First-principles data

MnPt2Al4 [R-3m]; GGA-PBEsol; lattice parameter a: 4.212 angstrom; length of lattice vector c: 20.27 angstrom; density: 8.846 g/cm³; mean nearest-neighbor separation: 2.533 angstrom
La2NiSnO6 [P4/mmm]; GGA-PBEsol; lattice parameter a: 3.943 angstrom; length of lattice vector c: 8.003 angstrom; density: 7.358 g/cm³; mean nearest-neighbor separation: 2.098 angstrom
Sb₂Sc₂Se₃Te₃ [No. 160], -1% (0001) biaxial strain; HSE06+D3; lattice parameter a: 3.999 angstrom; length of lattice vector c: 59.03 angstrom; density: 5.808 g/cm³; mean nearest-neighbor separation: 2.816 angstrom; shortest Se–neighbor distance in the first coordination shell: 2.662 angstrom; distance from Se to its farthest first-shell neighbor: 3.081 angstrom
orthorhombic TiNiSi [Pnma], +2% uniaxial strain along [100]; r²SCAN; lattice parameter a: 6.254 angstrom; unit-cell parameter b: 3.616 angstrom; length of lattice vector c: 6.950 angstrom; density: 5.689 g/cm³; mean nearest-neighbor separation: 2.386 angstrom; shortest Si–neighbor distance in the first coordination shell: 2.285 angstrom [experiment: TiNiSi (Pnma): a = 6.139 Å (powder, Guinier X-ray diffraction, on the paper's own axes)]
TaRh4Al5 [P4/mmm]; r²SCAN; lattice parameter a: 2.953 angstrom; length of lattice vector c: 15.90 angstrom; density: 8.710 g/cm³; mean nearest-neighbor separation: 2.597 angstrom
LiIn5S4Se4 [P-42m], +1% uniaxial strain along [110]; r²SCAN; lattice parameter a: 5.729 angstrom; length of lattice vector c: 11.53 angstrom; density: 4.498 g/cm³; mean nearest-neighbor separation: 2.502 angstrom; shortest Li–neighbor distance in the first coordination shell: 2.441 angstrom; distance from Li to its farthest first-shell neighbor: 2.445 angstrom
Sb₆CrP₂O₁₆ [No. 5]; PBE+U; lattice parameter a: 15.65 angstrom; unit-cell parameter b: 5.396 angstrom; length of lattice vector c: 11.43 angstrom; interaxial angle β in the conventional cell: 132.8 °
ZnHgAs₂P₂ [No. 1], C2 chemical order, 67% hetero-pairs; GGA-PBEsol; lattice parameter a: 4.429 angstrom; unit-cell parameter b: 5.686 angstrom; length of lattice vector c: 5.968 angstrom; density: 6.184 g/cm³; mean nearest-neighbor separation: 2.385 angstrom
Ru2Ni6Si3Ge [Pm], -0.5% biaxial strain in the (100) plane; r²SCAN; lattice parameter a: 5.612 angstrom; unit-cell parameter b: 3.594 angstrom; length of lattice vector c: 6.920 angstrom; density: 8.459 g/cm³; mean nearest-neighbor separation: 2.295 angstrom; shortest Si–neighbor distance in the first coordination shell: 2.218 angstrom
MgHg₃Se₃Te [No. 156]; r²SCAN; lattice parameter a: 4.411 angstrom; length of lattice vector c: 14.37 angstrom; density: 6.795 g/cm³; mean nearest-neighbor separation: 2.666 angstrom; shortest Te–neighbor distance in the first coordination shell: 2.787 angstrom; distance from Te to its farthest first-shell neighbor: 2.840 angstrom
C₁₄H₈O₂ [No. 14], at 1.5 GPa; HSE06+D3; lattice parameter a: 7.641 angstrom; unit-cell parameter b: 3.727 angstrom; length of lattice vector c: 15.37 angstrom; density: 1.616 g/cm³; mean nearest-neighbor separation: 1.155 angstrom; shortest O–neighbor distance in the first coordination shell: 1.224 angstrom
Mg₂Ir₂Ga₃ [No. 12]; r²SCAN; lattice parameter a: 9.492 angstrom; unit-cell parameter b: 3.873 angstrom; length of lattice vector c: 6.882 angstrom; density: 9.042 g/cm³; mean nearest-neighbor separation: 2.563 angstrom; interaxial angle β in the conventional cell: 111.2 °
CaYZn₂Ga₂ [No. 164], -1% (0001) biaxial strain; r²SCAN; lattice parameter a: 4.353 angstrom; length of lattice vector c: 7.520 angstrom; density: 5.371 g/cm³; mean nearest-neighbor separation: 2.721 angstrom; shortest Y–neighbor distance in the first coordination shell: 3.042 angstrom; distance from Y to its farthest first-shell neighbor: 3.049 angstrom
AlGaO3 [C2/c], +1.6% biaxial strain in the (001) plane; r²SCAN; lattice parameter a: 9.498 angstrom; unit-cell parameter b: 8.614 angstrom; length of lattice vector c: 4.958 angstrom; density: 4.802 g/cm³; mean nearest-neighbor separation: 1.854 angstrom; shortest Ga–neighbor distance in the first coordination shell: 1.824 angstrom
V2WMoS8 [Imm2]; rev-vdW-DF2; lattice parameter a: 3.165 angstrom; unit-cell parameter b: 24.19 angstrom; length of lattice vector c: 5.482 angstrom; density: 5.048 g/cm³; mean nearest-neighbor separation: 2.381 angstrom
Ga₇P₆Sb [No. 160]; r²SCAN; lattice parameter a: 3.922 angstrom; length of lattice vector c: 67.40 angstrom; density: 4.416 g/cm³; mean nearest-neighbor separation: 2.374 angstrom
MnFe₃Co₃Pt [No. 99], -1% (001) biaxial strain; GGA-PBEsol (remark: not the ground state); lattice parameter a: 3.538 angstrom; length of lattice vector c: 7.358 angstrom; density: 10.72 g/cm³; mean nearest-neighbor separation: 2.457 angstrom; shortest Mn–neighbor distance in the first coordination shell: 2.504 angstrom; distance from Mn to its farthest first-shell neighbor: 2.725 angstrom
Ca₃RhCu [No. 11], -1.6% (100) biaxial strain; r²SCAN; lattice parameter a: 7.837 angstrom; unit-cell parameter b: 4.189 angstrom; length of lattice vector c: 8.017 angstrom; density: 3.911 g/cm³; mean nearest-neighbor separation: 2.821 angstrom; shortest Cu–neighbor distance in the first coordination shell: 2.327 angstrom
Zr6Ge2N [P-31m], -1% biaxial strain in the (11-20) plane; r²SCAN; lattice parameter a: 6.228 angstrom; length of lattice vector c: 5.389 angstrom; density: 6.413 g/cm³; mean nearest-neighbor separation: 2.405 angstrom; shortest N–neighbor distance in the first coordination shell: 2.341 angstrom; distance from N to its farthest first-shell neighbor: 2.344 angstrom
2H-tantalum disulfide, uniaxial strain ε = +1.2% along [11̄00]; r2SCAN+D3(BJ); lattice parameter a: 3.346 angstrom; length of lattice vector c: 12.09 angstrom; density: 7.001 g/cm³; mean nearest-neighbor separation: 2.465 angstrom; shortest S–neighbor distance in the first coordination shell: 2.465 angstrom; distance from S to its farthest first-shell neighbor: 2.477 angstrom [experiment: unstrained TaS2 (P63/mmc): a = 3.315, c = 12.06 Å (powder XRD); unstrained TaS2 (hexagonal, P63/mmc): density 6.86 g/cm³]
ZnGaF₅ [No. 71], uniaxial strain ε = +1.5% along [100]; HSE; lattice parameter a: 3.767 angstrom; unit-cell parameter b: 6.299 angstrom; length of lattice vector c: 7.566 angstrom; density: 4.256 g/cm³; mean nearest-neighbor separation: 1.888 angstrom; shortest F–neighbor distance in the first coordination shell: 1.884 angstrom
Li₄SiGeS₆ [No. 8], -1.5% (001) biaxial strain; HSE; lattice parameter a: 6.633 angstrom; unit-cell parameter b: 11.27 angstrom; length of lattice vector c: 6.784 angstrom; density: 2.308 g/cm³; mean nearest-neighbor separation: 2.206 angstrom; shortest S–neighbor distance in the first coordination shell: 2.064 angstrom
MgZrTe₂ [No. 194], at 1 GPa; HSE; lattice parameter a: 4.017 angstrom; length of lattice vector c: 14.06 angstrom; density: 6.265 g/cm³; mean nearest-neighbor separation: 2.900 angstrom; shortest Zr–neighbor distance in the first coordination shell: 2.930 angstrom; distance from Zr to its farthest first-shell neighbor: 2.930 angstrom
Ba2Sr2Se3Te [I4/mmm], at 8 GPa; HSE; lattice parameter a: 6.282 angstrom; length of lattice vector c: 12.44 angstrom; density: 5.508 g/cm³; mean nearest-neighbor separation: 3.077 angstrom; shortest Ba–neighbor distance in the first coordination shell: 3.111 angstrom; distance from Ba to its farthest first-shell neighbor: 3.141 angstrom
BaFeN₃ [No. 26]; r²SCAN; lattice parameter a: 3.961 angstrom; unit-cell parameter b: 7.516 angstrom; length of lattice vector c: 5.783 angstrom; density: 4.537 g/cm³; mean nearest-neighbor separation: 1.731 angstrom
AgSn₂Se₃ [No. 71], -1% (001) biaxial strain; r²SCAN; lattice parameter a: 4.093 angstrom; unit-cell parameter b: 5.698 angstrom; length of lattice vector c: 12.46 angstrom; density: 6.655 g/cm³; mean nearest-neighbor separation: 2.849 angstrom; shortest Sn–neighbor distance in the first coordination shell: 2.849 angstrom
VNi₅ [No. 65]; r²SCAN; lattice parameter a: 3.503 angstrom; unit-cell parameter b: 10.41 angstrom; length of lattice vector c: 3.533 angstrom; density: 8.881 g/cm³; mean nearest-neighbor separation: 2.448 angstrom
Cd2Hg3S5 [R3m]; HSE; lattice parameter a: 4.184 angstrom; length of lattice vector c: 51.18 angstrom; density: 6.336 g/cm³; mean nearest-neighbor separation: 2.559 angstrom; shortest Hg–neighbor distance in the first coordination shell: 2.564 angstrom; distance from Hg to its farthest first-shell neighbor: 2.569 angstrom
TiNbPd₈ [No. 83]; r²SCAN; lattice parameter a: 6.264 angstrom; length of lattice vector c: 3.844 angstrom; density: 10.92 g/cm³; mean nearest-neighbor separation: 2.745 angstrom; shortest Ti–neighbor distance in the first coordination shell: 2.738 angstrom; distance from Ti to its farthest first-shell neighbor: 2.810 angstrom
Cd₃Zn₅Se₄Te₄ [No. 160], uniaxial strain ε = -2.25% along [0001]; r²SCAN; lattice parameter a: 4.303 angstrom; length of lattice vector c: 82.78 angstrom; density: 5.592 g/cm³; mean nearest-neighbor separation: 2.561 angstrom; shortest Te–neighbor distance in the first coordination shell: 2.604 angstrom; distance from Te to its farthest first-shell neighbor: 2.799 angstrom
Si₃C₄ [No. 12]; HSE; lattice parameter a: 13.18 angstrom; unit-cell parameter b: 3.001 angstrom; length of lattice vector c: 7.579 angstrom; density: 3.179 g/cm³; mean nearest-neighbor separation: 1.704 angstrom; interaxial angle β in the conventional cell: 112.8 °
C₆H₈Cl₂N₂Ni [No. 13], at 1.5 GPa; r2SCAN+rVV10; lattice parameter a: 6.574 angstrom; unit-cell parameter b: 10.03 angstrom; length of lattice vector c: 6.453 angstrom; density: 2.082 g/cm³; mean nearest-neighbor separation: 1.254 angstrom; shortest Cl–neighbor distance in the first coordination shell: 2.175 angstrom